Calculated properties

According to MACE-MPA-0 (machine-learned potential), fresnoite (Ba₂TiSi₂O₈) has a V/N of 15.3 Å3/atom. In the lab, Ba2TiSi2O8 (P4bm) shows a volume of 14.57 Å³/atom (diffraction).
At the MACE-MPA-0 (machine-learned potential) level, HfSi₃C₂Ge₂ (space group P3m1) (at 8 GPa) shows a V/N of 14.2 Å3/atom.
According to WC, BaBeTe₂ (space group R-3m) has a V/N of 29.2 Å3/atom.
According to LDA, ZrTi₃Si₄ (space group Pmm2) has a V/N of 14.9 Å3/atom.
According to PBE+D3(BJ), InS (space group Fm-3m) has a V/N of 22.0 Å3/atom. Experiment gives InS (Pnnm) a volume of 23.29 Å³/atom (diffraction).
At the PET-OMat-S+D3(BJ) (machine-learned potential) level, In₃GaSe₄ (space group Pm) (-1.2% strain applied along the [100] axis) shows a V/N of 27.9 Å3/atom.
At the PET-MAD-S 1.6 (machine-learned potential) level, PtPd₂Cd (space group C2/m) ((100)-plane biaxial strain: +2.25%) shows a V/N of 16.4 Å3/atom.
According to PET-MAD-S 1.6 (machine-learned potential), TlAlAs₂ (space group P4/mmm) (at 4.5 GPa) has a V/N of 20.8 Å3/atom.
According to PBEsol, SiC (space group P63mc) (-0.5% biaxial strain in the (0001) plane) has a V/N of 10.3 Å3/atom. Experimentally, unstrained SiC (R3m) has a volume of 10.33 Å³/atom (diffraction).
According to PET-OMat-S+D3(BJ) (machine-learned potential), LiInCl4 (space group R-3m) has a V/N of 22.4 Å3/atom.
According to PBE, Sn₂BiNbO₆ (space group P4/mmm) has a V/N of 15.4 Å3/atom.
According to revPBE, wurtzite gallium monoarsenide (space group P6₃mc) has a V/N of 24.8 Å3/atom. As measured, GaAs (F-43m) has a volume of 22.59 Å³/atom (diffraction).